First-principles data

| crystal | symmetry | case | method | result | experiment |
|---|---|---|---|---|---|
| B2 ruthenium monosilicide | - | (001) plane strained biaxially by +2% | PBE | strain-induced change in total energy 16.16 meV atom⁻¹; average in-plane stress (tensile positive) 10.04 GPa | - |
| rhombohedral indium oxide | R-3 | shear strain of +1.8% between the [0001] and [11-20] directions | PBEsol | strain-induced change in total energy 0.634 meV atom⁻¹; τ 0.858 GPa | - |
| Co3Rh | R-3m | - | MACE-MPA-0 (machine-learned potential) | formation energy per atom 0.1 eV atom⁻¹ | - |
| orthorhombic MnNiGe | Pnma | - | PET-OMat-S (machine-learned potential) | cell volume per atom 13 Å3/atom | - |
| orthorhombic LaMnSi2 | Cmcm | (100) plane strained biaxially by +1.2% | LAK | density of states within about 0.2 eV of the Fermi energy 0.454 states/eV per atom; spin polarization near the Fermi level -16.51 %; maximum local spin moment 3.445 μB | unstrained LaMnSi2 (TbFeSi2 type, Cmcm): ordered moment 2.07 μB (for Mn, neutron diffraction) |
| Ag3Cu3Sn2 | Pmm2 | - | LDA | density of states within about 0.2 eV of the Fermi energy 0.260 states/eV per atom; Voigt–Reuss–Hill shear modulus 30.45 GPa; modulus of elasticity (Hill average) 84.14 GPa | - |
| monoclinic K2Mn9O19 | C2/m | - | r²SCAN | net spin moment 0.9 μ_B/atom | - |
| orthorhombic V3Mn3B4 | Amm2 | - | PBE | cell volume per atom 9 Å3/atom | - |
| Ni3ZnN | Pm-3m | - | PBE | cell volume per atom 11 Å3/atom | - |
| rhombohedral ordered In0.5Al0.5Bi | R3m | (0001) plane strained biaxially by +1.6% | PBEsol | a-axis length 4.688 Å; c 22.35 Å; crystal density 6.554 g/cm3; mean NN distance 2.800 Å; shortest center-to-vertex distance in the In coordination polyhedron 2.887 Å; maximum first-shell bond length around indium 2.904 Å | - |
| Mo2S2SeTe | P3m1 | -2% uniaxial strain along [0001] | PBE+D3(BJ) | strain-induced change in total energy 2.058 meV atom⁻¹; uniaxial stress (tension positive) -1.605 GPa | - |
| Al4InN5 | R-3m | - | r²SCAN | calculated lowest direct bandgap 3.836 eV | Al0.8In0.2N (alloy, P63mc): band gap 4.24 eV (film, along c, 300 K, spectroscopic ellipsometry) |